Within GGA-PBEsol, AgAlS2 in P-4m2 (at 1 GPa) (remark: without LO-TO splitting) is found to have a maximum zone-center phonon frequency (no LO-TO splitting) of 463 cm-1.
As measured, BaO2 (I4/mmm) has a highest zone-centre phonon of 843 cm⁻¹ (powder, Raman). tetragonal BaO2 in I4/mmm was studied in r²SCAN (remark: without LO-TO splitting), where its maximum zone-center phonon frequency (no LO-TO splitting) equals 909 cm-1.
tetragonal Cs4OCl2 in I4/mmm, No. 139 was studied in SevenNet-l3i5 (machine-learned potential) (remark: without LO-TO splitting), where its maximum zone-center phonon frequency (no LO-TO splitting) equals 139 cm-1.
monoclinic In2BiSbS2 in Cm, No. 8 was studied in SevenNet-0+D3(BJ) (machine-learned potential) (remark: without LO-TO splitting), where its maximum zone-center phonon frequency (no LO-TO splitting) equals 251 cm-1.
Within r²SCAN, monoclinic AlB3Sb2As2 in Cm, No. 8 (remark: without LO-TO splitting) is found to have a maximum zone-center phonon frequency (no LO-TO splitting) of 613 cm-1.
Within GGA-PBEsol, hexagonal Sr2Ag2PAs in P-6m2, No. 187 (P = 4 GPa) (remark: without LO-TO splitting) is found to have a maximum zone-center phonon frequency (no LO-TO splitting) of 254 cm-1.
trigonal CsKHgF6 in P3m1, No. 156 was studied in HSE (remark: without LO-TO splitting), where its maximum zone-center phonon frequency (no LO-TO splitting) equals 458 cm-1.
Within rigid-ion Morse (force field), CaFe2O4-type strontium scandate (remark: without LO-TO splitting) is found to have a maximum zone-center phonon frequency (no LO-TO splitting) of 716 cm-1.